Calculated properties

When InN (space group F-43m) is calculated with GFN1-xTB (tight binding), the V/N is 17.4 Å3/atom. In the lab, InN (P63mc) shows a volume of 15.39 Å³/atom (diffraction). When B2 TiRu (space group Pm-3m) (under an applied pressure of 2 GPa) is calculated with PBEsol, the V/N is 14.0 Å3/atom. When TiRu (Pm-3m) at ambient pressure is measured, the volume is 14.42 Å³/atom (diffraction). We ran PBE+D3 on Sb2Se2Te (space group R-3m) (+1% (0001) biaxial strain) and found that its V/N is 29.2 Å3/atom. As measured, unstrained Sb2Se2Te (R3m) has a volume of 28.79 Å³/atom (diffraction). We ran GFN1-xTB (tight binding) on Ga4P3As (space group P-4m2) and found that its V/N is 22.9 Å3/atom. We ran MACE-MPA-0+D3(BJ) (machine-learned potential) on PbF4 (space group I4/mmm) (at 8 GPa) and found that its V/N is 13.0 Å3/atom. In the lab, PbF4 (I4/mmm) at ambient pressure shows a volume of 14.48 Å³/atom (diffraction). We ran PBEsol on LiIO3 (space group P63) and found that its V/N is 12.8 Å3/atom. Measurements on LiIO3 (P63) find a volume of 13.44 Å³/atom (diffraction). When GeSi3O8 (space group C2/m) (-0.5% biaxial strain in the (100) plane) is calculated with CHGNet 0.3.0 (machine-learned potential), the V/N is 8.4 Å3/atom. We ran EAM (force field) on Ti2AgCu3 (space group P3m1) and found that its V/N is 15.1 Å3/atom.